DFT results

CsLiO$_{2}$Cl in Cm
functional: DFT (PBEsol)
lowest optical phonon frequency at Γ (imaginary shown as negative): 54.66 cm⁻¹

HfTa$_{2}$C$_{2}$ in Immm
functional: DFT (r2SCAN)
lowest optical phonon frequency at Γ (imaginary shown as negative): 117.9 cm⁻¹

CsKRb2Mg4P4 in I4mm
functional: DFT (r2SCAN)
lowest optical phonon frequency at Γ (imaginary shown as negative): 64.24 cm⁻¹
average electronic part of the relative permittivity: 5.529
directionally averaged long-wavelength refractive index: 2.352
double refraction (n$_{e}$ − n$_{o}$): -0.195

ordered Sc$_{0.75}$Ga$_{0.25}$N in I4/mmm, pressure: 5 GPa
functional: PET-OMat-S+D3(BJ) (machine-learned potential)
lowest optical phonon frequency at Γ (imaginary shown as negative): 121.5 cm⁻¹

RbHgBiBr$_{3}$Cl$_{3}$ in P1
functional: DFT (PBEsol)
lowest optical phonon frequency at Γ (imaginary shown as negative): 21.86 cm⁻¹
average electronic part of the relative permittivity: 3.548
directionally averaged long-wavelength refractive index: 1.884

RuPtAl2 in P4/mmm
functional: optPBE-vdW
lowest optical phonon frequency at Γ (imaginary shown as negative): 118.5 cm⁻¹

ZnSc2InN in P4/mmm
functional: hybrid DFT (HSE06)
lowest optical phonon frequency at Γ (imaginary shown as negative): 44.87 cm⁻¹

Nb$_{2}$O$_{5}$ in C2/m, +3% uniaxial deformation along [001]
functional: DFT (PBEsol)
lowest optical phonon frequency at Γ (imaginary shown as negative): 85.45 cm⁻¹
average electronic part of the relative permittivity: 4.208
directionally averaged long-wavelength refractive index: 2.051
experiment: unstrained Nb2O5 (B, C2/c): refractive index 2.64 (at 632.8 nm)

HfNb$_{2}$Al in P4/mmm
functional: PET-OMAD-S (machine-learned potential)
lowest optical phonon frequency at Γ (imaginary shown as negative): 120.5 cm⁻¹

HgIn$_{4}$As$_{4}$Se in R3m, lattice parameters set to HgIn$_{4}$As$_{4}$S values
functional: DFT (PBEsol)
lowest optical phonon frequency at Γ (imaginary shown as negative): 20.40 cm⁻¹

NiSnSb in R$\bar{3}$m
functional: PET-OMat-S (machine-learned potential)
lowest optical phonon frequency at Γ (imaginary shown as negative): 63.15 cm⁻¹

ordered Sc$_{0.875}$Al$_{0.125}$N in I4/mmm
functional: SevenNet-l3i5+D3(BJ) (machine-learned potential)
lowest optical phonon frequency at Γ (imaginary shown as negative): -106.2 cm⁻¹

BaMgHg$_{2}$Al$_{2}$ in P$\bar{3}$m1
functional: hybrid DFT (HSE06)
lowest optical phonon frequency at Γ (imaginary shown as negative): 33.68 cm⁻¹

ordered RhSn$_{1.5}$Ge$_{0.5}$ in Fmm2, lattice parameters set to Rh$_{2}$InSn$_{3}$ values
functional: PET-OMat-S (machine-learned potential)
lowest optical phonon frequency at Γ (imaginary shown as negative): -42.27 cm⁻¹

PbSi$_{7}$C$_{8}$ in F$\bar{4}$3m
functional: GFN1-xTB (tight binding)
lowest optical phonon frequency at Γ (imaginary shown as negative): 125.3 cm⁻¹

Be3ZnSeTe3 in Pm, +2% biaxial strain in the (100) plane
functional: hybrid DFT (HSE06)
lowest optical phonon frequency at Γ (imaginary shown as negative): 59.12 cm⁻¹

Zr$_{5}$Zn in P$\bar{6}$2m
functional: DFT (PBEsol)
lowest optical phonon frequency at Γ (imaginary shown as negative): 65.53 cm⁻¹

SnGeSiO$_{6}$ in P312
functional: DFT (PBEsol)
lowest optical phonon frequency at Γ (imaginary shown as negative): 200.2 cm⁻¹

ordered Ga$_{0.5}$Al$_{0.5}$N in P4/mmm, +3% strain along [100], no Poisson relaxation
functional: DFT (PBEsol)
lowest optical phonon frequency at Γ (imaginary shown as negative): 204.7 cm⁻¹
average electronic part of the relative permittivity: 6.751
directionally averaged long-wavelength refractive index: 2.598
experiment: Ga0.5Al0.5N (alloy, P63mc): electronic permittivity 4.4 (film, in the basal plane, infrared ellipsometry)

Cd4Mg2Se5Te in P3m1, at 0.5 GPa
functional: DFT (r2SCAN)
lowest optical phonon frequency at Γ (imaginary shown as negative): 21.17 cm⁻¹

Ba2TiTaO6 in Fm-3m
functional: DFT (PBEsol)
lowest optical phonon frequency at Γ (imaginary shown as negative): 122.8 cm⁻¹
λ$_{ep}$: 0.161
mean free path of electrons at room temperature: 15.55 nm

BaTl$_{2}$ in Imma
functional: DFT (r2SCAN)
lowest optical phonon frequency at Γ (imaginary shown as negative): 23.85 cm⁻¹

Ga$_{3}$BNAs$_{3}$ in Amm2
functional: DFT (r2SCAN)
lowest optical phonon frequency at Γ (imaginary shown as negative): 78.76 cm⁻¹

Nb2TaMo3 in Cmm2
functional: PET-OMAD-S (machine-learned potential)
lowest optical phonon frequency at Γ (imaginary shown as negative): 56.48 cm⁻¹